Calculated properties

AlBN2 (P3m1), biaxially strained by -0.8% in the (0001) plane / GGA-PBEsol / static k value: 10
zinc-blende aluminium nitride, biaxially strained by -2% in the (111) plane / GGA-PBE / static k value: 8 [experiment: AlN (F-43m): static permittivity = 8.07 (film, from the ellipsometric dielectric function)]
zinc-blende GaP (F-43m), -3% biaxial strain in the (001) plane / GGA-PBE / static k value: 13 [experiment: unstrained GaP (zincblende, F-43m): static permittivity = 11.1 (298 K)]
CdHgMg2Se4 (Pmm2) / GGA-PBE (remark: doubtful) / static k value: 12
indium digermanate (Fd-3m), P = 6 GPa / GGA-PBEsol / static k value: 17
GeSi5C5Sn (R3) / GGA-PBE / static k value: 13
pyrite-type magnesium ditelluride / GGA-PBEsol (remark: doubtful) / static k value: 15
ScInN2 (Pmn21), +0.8% uniaxial strain along [001] / GGA-PBEsol / static k value: 12
orthorhombic tridymite (silicon dioxide) (C2221), biaxially strained by -2.4% in the (001) plane / GGA-PBE / static k value: 4 [experiment: unstrained SiO2 (phase not stated): static permittivity = 3.9]
PbZrN2 (P3m1) / PBE+D3(BJ) (remark: doubtful) / static k value: 13
vacancy-ordered double perovskite rubidium hexabromostannate(IV), lattice parameters set to Rb2SnCl6 values / GGA-PBE (remark: doubtful) / static k value: 7
sulvanite-type Cu3TaSe4 (P-43m), +1.6% uniaxial strain along [111] / GGA-PBEsol / static k value: 8
hafnium zirconate (P-4m2) / GGA-PBE (remark: doubtful) / static k value: 138 [experiment: Hf0.5Zr0.5O2 (alloy, Pca21): static permittivity = 33.66 (at 100 kHz, 12 nm ALD ferroelectric film between TiN electrodes, annealed at 500 °C, from butterfly-shaped voltage sweep, capacitance-voltage)]
Li9P2N (R-3m) / GGA-PBEsol / static k value: 11
Cu2InGaO4 (P-3m1) / GGA-PBEsol (remark: doubtful) / static k value: 10
tetragonal PbTiO3 (P4mm), -1.2% uniaxial strain along [100] / GGA-PBE / static k value: 32 [experiment: unstrained PbTiO3 (tetragonal perovskite, P4mm): static permittivity = 200 (298 K)]
rhombohedral lanthanum aluminum oxide, +1.6% strain applied along the [1-100] axis / LDA / static k value: 25 [experiment: unstrained LaAlO3 (rhombohedral perovskite, R-3c): static permittivity = 24 (approximate value)]
GaAlAs2 (P-4m2), biaxially strained by -4.5% in the (001) plane / GGA-PBEsol (remark: doubtful) / static k value: 13
Zn2SSe (P-4m2) / GGA-PBE / static k value: 10
InGaAlP3 (P3m1) / GGA-PBEsol (remark: doubtful) / static k value: 12
B3 aluminium phosphide, ε = +1.6% along [110], all other strain components zero / GGA-PBEsol / static k value: 11 [experiment: unstrained AlP (F-43m): static permittivity = 9.8 (300 K)]
LiCuIn2S4 (I-4) / GGA-PBE (remark: doubtful) / static k value: 11
lithium metaaluminate (Pna21), lattice parameters set to LiGaO2 values / GGA-PBEsol / static k value: 7
SiGeO4 (Cmmm), biaxially strained by -2.25% in the (001) plane / GGA-PBEsol / static k value: 11
Cd2TiGeO6 (R3), on the lattice of Mg2TiGeO6 / GGA-PBE / static k value: 13
HfSnO4 (P-421m) / GGA-PBEsol / static k value: 18
Mg4SnSiO8 (F-43m) / GGA-PBEsol / static k value: 10
YScInN3 (P3m1) / GGA-PBEsol / static k value: 45
sodium metaantimonite (P4mm), biaxially strained by +2% in the (110) plane / GGA-PBEsol (remark: doubtful) / static k value: 20
dolomite CaMgC2O6 (R-3), biaxially strained by -1.2% in the (0001) plane / GGA-PBEsol / static k value: 8 [experiment: unstrained CaMgC2O6 (dolomite, R-3): static permittivity = 6.8]
K2PtH4 (I4/mmm), -0.8% strain applied along the [100] axis / GGA-PBEsol / static k value: 6
zinc telluride (F-43m), biaxially strained by -1% in the (001) plane / GGA-PBE (remark: doubtful) / static k value: 12 [experiment: unstrained ZnTe (zincblende, F-43m): static permittivity = 10.4]